{"compound": "P2Se5", "space_group": "No. 43", "system": "(100)-plane biaxial strain: +2.4%", "method": "PBE+rVV10L", "theoretical band gap [eV]": 0.5}
{"compound": "CuCo2S4", "space_group": "Fd-3m", "system": "+0.8% biaxial strain in the (001) plane", "method": "PBE", "theoretical band gap [eV]": 0.0, "experimental value": "unstrained CuCo2S4 (Fd-3m): band gap = 0 eV (a metal, no gap)"}
{"compound": "CoNi5Al6", "space_group": "P2/m", "system": "-2.4% biaxial strain in the (001) plane, other dimensions held", "method": "PBE", "net moment [μB/atom]": 0.0}
{"compound": "BaCaTi2O6", "space_group": "P4/mmm", "system": "on the lattice of BaSrTi2O6", "method": "PBEsol", "theoretical band gap [eV]": 1.8}
{"compound": "hcp Co", "space_group": "No. 194", "method": "PBE", "net moment [μB/atom]": 1.6, "experimental value": "saturation moment per atom = 1.7 μB (bulk)"}
{"compound": "ZrNbN2", "space_group": "No. 123", "system": "uniaxial strain ∥ [001]: -1%", "method": "PET-OMat-S (machine-learned potential)", "energy relative to the unstrained cell [meV/atom]": 1.740, "uniaxial stress, positive in tension [GPa]": -5.013}
{"compound": "ordered Hf0.5Ti0.5B", "space_group": "No. 166", "system": "lattice fixed to that of HfTiC2", "method": "PBE", "resistivity times mean free path, ρλ (in the basal plane) [10⁻¹⁶ Ω m²]": 7.897, "resistivity times mean free path, ρλ (along c) [10⁻¹⁶ Ω m²]": 8.054}
{"compound": "anatase TiO2", "system": "(001)-plane biaxial strain: -1%", "method": "LDA", "energy relative to the unstrained cell [meV/atom]": 2.110, "mean in-plane stress, positive in tension [GPa]": -2.897}
{"compound": "Y2PdCdSn4", "space_group": "No. 123", "method": "TPSS", "density of states within about 0.2 eV of the Fermi level [states/eV per atom]": 0.445}
{"compound": "KYHf2S6", "space_group": "No. 38", "method": "MACE-MPA-0 (machine-learned potential)", "remark": "without LO-TO splitting", "top optical phonon [cm-1]": 406}
{"compound": "TiMoS2Te2", "space_group": "P-6m2", "system": "+1.5% biaxial strain in the (0001) plane, other dimensions held", "method": "r2SCAN", "density of states within about 0.2 eV of the Fermi level [states/eV per atom]": 0.662}
{"compound": "GaAlNP", "space_group": "No. 26", "method": "PBEsol", "remark": "without LO-TO splitting", "top optical phonon [cm-1]": 695}
{"compound": "Pt3NiSi4", "space_group": "No. 11", "method": "PBEsol", "energy of formation [eV/atom]": -0.7}
{"compound": "27R-SiC", "system": "under uniaxial strain of +1.6% in the [11-20] direction, other dimensions fixed", "method": "PBEsol", "energy relative to the unstrained cell [meV/atom]": 3.824, "uniaxial stress, positive in tension [GPa]": 7.621}
{"compound": "BaCrOF4", "space_group": "No. 43", "method": "r2SCAN", "largest spin moment on one atom [μB]": 2.080}
{"compound": "WO3", "space_group": "No. 221", "method": "PET-OMat-S (machine-learned potential)", "lowest optical phonon at the zone centre (negative if imaginary) [cm⁻¹]": 88.69}
{"compound": "Ti3VO8", "space_group": "No. 115", "system": "uniaxial strain ∥ [001]: +3%", "method": "MACE-MPA-0 (machine-learned potential)", "energy relative to the unstrained cell [meV/atom]": 3.006, "uniaxial stress, positive in tension [GPa]": 2.643}
{"compound": "ordered SbBrCl0.5I1.5", "system": "2D slab", "method": "HSEsol", "theoretical smallest direct gap [eV]": 3.135}
{"compound": "NaLiSe", "space_group": "No. 216", "system": "(001) biaxial strain, ε_∥ = -2.25%, ε_⊥ = 0", "method": "PBE0@PBE", "theoretical band gap [eV]": 4.2}
{"compound": "MgZn5O6", "space_group": "No. 146", "system": "(10-10)-plane biaxial strain: +3%", "method": "PBEsol", "mean electron mass [m_e]": 0.17}
{"compound": "Ba2Ni5Ge4", "space_group": "No. 12", "method": "rev-vdW-DF2", "density of states within about 0.4 eV of the Fermi level [states/eV per atom]": 0.595}
{"compound": "CrMoN2", "space_group": "No. 164", "system": "at a pressure of 4 GPa", "method": "PBE", "remark": "doubtful", "density of states within about 0.2 eV of the Fermi level [states/eV per atom]": 0.669, "mean Fermi velocity [10⁵ m/s]": 4.434}
{"compound": "ordered Sn0.5Ge0.5S", "space_group": "No. 8", "system": "(001)-plane biaxial strain: +0.75%", "method": "LDA", "lattice constant a [Å]": 6.814, "lattice constant b [Å]": 3.901, "lattice constant c [Å]": 6.724, "density [g/cm³]": 5.034, "mean distance to the nearest neighbour [Å]": 2.614, "longest distance from S to its first shell of neighbours [Å]": 2.925}
{"compound": "SnO2", "space_group": "No. 136", "system": "lattice fixed to that of TiO2", "method": "PBE", "theoretical smallest direct gap [eV]": 2.413, "experimental value": "unstrained SnO2 (rutile, P42/mnm): band gap = 3.7 eV"}
{"compound": "Na3CuI4", "space_group": "P-43m", "method": "r2SCAN", "remark": "doubtful", "hole mass (harmonic mean over directions) [m_e]": 2.550}
{"compound": "YFeCo3B", "space_group": "No. 191", "method": "PBE", "lattice constant a [Å]": 5.050, "lattice constant c [Å]": 6.784, "experimental value": "a = 5.066, c = 6.859 Å (CeCo4B type, 298 K)"}
{"compound": "ordered Hf0.5Zr0.5Mo2N3", "space_group": "No. 146", "method": "rSCAN", "density of states within about 0.4 eV of the Fermi level [states/eV per atom]": 0.409}
{"compound": "BaMnSb2", "space_group": "I4/mmm", "system": "-2.4% biaxial strain in the (100) plane", "method": "LDA", "net moment [μB/atom]": 0.0}
{"compound": "K4ZrCO6", "space_group": "No. 44", "method": "CHGNet 0.3.0 (machine-learned potential)", "bulk modulus [GPa]": 33}
{"compound": "Zr3VN4", "space_group": "Pm-3m", "system": "+1% biaxial strain in the (001) plane", "method": "LAK", "net moment [μB/atom]": 0.0}
{"compound": "Ba2CaSn3O9", "space_group": "No. 65", "method": "LDA", "remark": "doubtful: it includes the strain energy of another functional's geometry", "energy of formation [eV/atom]": -2.5}
{"compound": "GeBi3SbS7", "space_group": "P3m1", "method": "rVV10", "energy of formation [eV/atom]": -0.4}